| compound | symmetry | system | theory | remark | result | measured |
|---|---|---|---|---|---|---|
| fcc calcium metal | - | +1.5% uniaxial strain along [111] | WC | - | calculated band-gap energy 0.00 eV | unstrained Ca (Fm-3m): band gap = 0 eV (a metal, no gap) |
| AgHg2InS4 | I-42m | - | SOGGA | - | lowest optical phonon frequency at Γ (imaginary shown as negative) 27.72 cm^-1 | - |
| SiO2 | P6322 | +3.38% shear strain between [11-20] and [1-100] | PBEsol | - | static dielectric constant 3.9 | unstrained SiO2 (phase not stated): static permittivity = 3.9 |
| tetragonal zirconium(IV) oxide | - | - | WC | - | calculated band-gap energy 4.02 eV | band gap = 5.8 eV (tetragonal) |
| Zn<sub>3</sub>Se<sub>2</sub>Te | Imm2 | +1.5% biaxial strain in the (001) plane | SevenNet-l3i5+D3(BJ) (machine-learned potential) | - | strain-induced change in total energy 1.620 meV/atom; average in-plane stress (σ<sub>xx</sub> + σ<sub>yy</sub>)/2 (tensile > 0) 0.700 GPa | - |
| InGaAlBSb4 | P222 | - | SCAN+rVV10 | doubtful: it includes the strain energy of another functional's geometry | formation enthalpy 0.10 eV per atom | - |
| BaMgAu intermetallic | P4/nmm | - | HSE06 | doubtful: it includes the strain energy of another functional's geometry | formation enthalpy -0.52 eV per atom | - |
| Sr3InO | Pm-3m | +1% biaxial strain in the (001) plane | PBEsol | - | volume per atom 27.4 Å³ per atom | - |